Computed values

B2 cobalt monoaluminide, at 10 GPa by revTPSS => volume 10.7 Å³ per atom
B2 CaCd [Pm-3m] by DFT-PBEsol => volume 26.8 Å³ per atom
K2LiMnF6 [Fm-3m] by PET-OMat-S (machine-learned potential) => volume 13.5 Å³ per atom
NiCuAl [Pmmm] by EAM (force field) => volume 15.8 Å³ per atom
Sn7Ge2Si7 [P3m1], at 1 GPa by DFT (r2SCAN) => volume 26.1 Å³ per atom
GeSb2Se2Te2 [R-3m] by DFT (r2SCAN) => volume 27.3 Å³ per atom
α-caesium lead iodide [Pm-3m] by PET-OMat-S (machine-learned potential) => volume 52.3 Å³ per atom; vs measured: CsPbI3 (Pnma): volume = 47.46 Å³/atom (295 K, diffraction)
Cs6OCl4 [R-3c] by DFT (LDA) => volume 34.4 Å³ per atom; vs measured: volume = 38.18 Å³/atom (diffraction)
Sn [Ia-3] by DFT-PBEsol => volume 31.4 Å³ per atom; vs measured: Sn (I41/amd): volume = 27.06 Å³/atom (298 K, diffraction)
LaNi2Zn [P6_3/mmc], (0001)-plane biaxial strain: -1.2% by MACE-MPA-0 (machine-learned potential) => volume 16.3 Å³ per atom
CuAu-ordered InGaSb2, ε_[110] = -1%, uniaxial by PET-OMat-S (machine-learned potential) => volume 33.1 Å³ per atom
Li2N2S3O3 [C2], ε_[100] = -1%, uniaxial by DFT (r2SCAN) => volume 14.4 Å³ per atom
Pb2BiVO6 [P4/mmm], at 3 GPa by DFT-PBEsol (remark: not the ground state) => volume 13.7 Å³ per atom; vs measured: Pb2BiVO6 (Pc) at ambient pressure: volume = 16.36 Å³/atom (diffraction)
YSc2InN4 [Cm], ε_[100] = +1%, uniaxial by PET-OMAD-S (machine-learned potential) => volume 12.4 Å³ per atom
rocksalt vanadium monocarbide by RPBE => volume 9.1 Å³ per atom; vs measured: volume = 9.14 Å³/atom (diffraction)
WMo [P2_1/m] by DFT-PBE => volume 15.9 Å³ per atom
silicon dioxide [I4_1/amd] by SevenNet-l3i5 (machine-learned potential) => volume 8.8 Å³ per atom; vs measured: SiO2 (P3221): volume = 12.55 Å³/atom (diffraction)
SiS2-type beryllium dichloride by CHGNet 0.3.0+D3(BJ) (machine-learned potential) => volume 21.1 Å³ per atom; vs measured: volume = 22.58 Å³/atom (diffraction)
In3AlAs4 [Cm] by PET-OMat-S (machine-learned potential) => volume 28.0 Å³ per atom
Al3B5As8 [Cm], (010)-plane biaxial strain: -2% by DFT (r2SCAN) => volume 16.9 Å³ per atom
Li2NbBiO6 [R3], (0001)-plane biaxial strain: +2.4% by MACE-MPA-0 (machine-learned potential) => volume 13.0 Å³ per atom
diamond (carbon), (001)-plane biaxial strain: -3% by GFN1-xTB (tight binding) => volume 5.3 Å³ per atom; vs measured: unstrained C (Fd-3m): volume = 5.67 Å³/atom (323 K, diffraction)
In2Al2P3As [R3m], (0001)-plane biaxial strain: -3.6% by GFN1-xTB (tight binding) => volume 22.7 Å³ per atom
4H-carborundum, (0001)-plane biaxial strain: -1.5% by DFT-PBE => volume 10.2 Å³ per atom; vs measured: unstrained SiC (R3m): volume = 10.36 Å³/atom (diffraction)
VSSe [P3m1], (0001)-plane biaxial strain: +2% by PBE+D3(BJ) => volume 18.3 Å³ per atom
GeSi11 [Cm] by DFT-PBEsol => volume 20.2 Å³ per atom
chalcopyrite MgSiP2 [I-42d] by DFT-PBE => volume 21.4 Å³ per atom; vs measured: volume = 20.65 Å³/atom (diffraction)
HfTiGe2 [Cmmm] by DFT-PBEsol => volume 16.9 Å³ per atom
Tl3NiF6 [Fm-3m] by PBE+U => volume 17.3 Å³ per atom
rutile niobium(IV) oxide [P4_2/mnm] by PET-MAD-S 1.6 (machine-learned potential) => volume 11.8 Å³ per atom; vs measured: NbO2 (I41/a): volume = 11.72 Å³/atom (diffraction)
Mn2OF5 [Pc] by PBE+U => volume 12.7 Å³ per atom
β-lutetium disilicate, (001)-plane biaxial strain: +3% by optB88-vdW => volume 13.0 Å³ per atom; vs measured: unstrained Lu2Si2O7 (C2/m): volume = 12.51 Å³/atom (293 K, diffraction)